DFT results

* TlO4Cl (F-43m), +3% biaxial strain in the (001) plane: DFT-HSE06 computed Eg 6.21 eV
* LaNiCdSi (Cmmm): DFT-r2SCAN computed Eg 0.00 eV
* NbTe2, 2D form: DFT (LDA) computed Eg 0.00 eV
* Zn3S2Se (Cc), -2.4% uniaxial strain along [100], other dimensions held: HSE06@PBE computed Eg 3.26 eV
* HfTiW4 (F-43m): PW91 computed Eg 0.00 eV
* ScAlGa2N4 (Pm), +5.4% shear strain between [001] and [100]: GW (G₀W₀@PBE) computed Eg 3.84 eV
* Zn2FeSi (Fm-3m), at 12 GPa: DFT-PBE computed Eg 0.00 eV
* W2MoS6, sheet, +1.6% uniaxial strain in its plane, at right angles to a shortest lattice vector: DFT-PBE computed Eg 1.57 eV
* Mg2CdZnO4 (Cm): DFT-r2SCAN computed Eg 1.68 eV
* ScIn2YN4 (P3m1): DFT-PBEsol computed Eg 0.78 eV
* Sc4InN5 (R-3m), -1.5% uniaxial strain along [11-20]: DFT-PBEsol computed Eg 0.28 eV
* AgBiO2 (C2/m), +1.2% uniaxial strain along [001]: HSE06@PBE computed Eg 2.28 eV
* TiPtSi2 (Pm), +2% uniaxial strain along [100]: DFT-PBE computed Eg 0.00 eV
* NaBiS2 (R-3m), +1.6% biaxial strain in the (0001) plane: DFT-PBEsol computed Eg 1.27 eV; vs expt.: NaBiS2 (alloy, Fm-3m): band gap 1.4 eV (nanostructure, optical absorption)
* Na2ScBiSb (P4/nmm), on the lattice of Na2NdBiSb: DFT-r2SCAN computed Eg 0.00 eV
* Bi2RuFeO6 (R3), +3.6% uniaxial strain along [0001], other dimensions held: DFT-PBEsol computed Eg 0.00 eV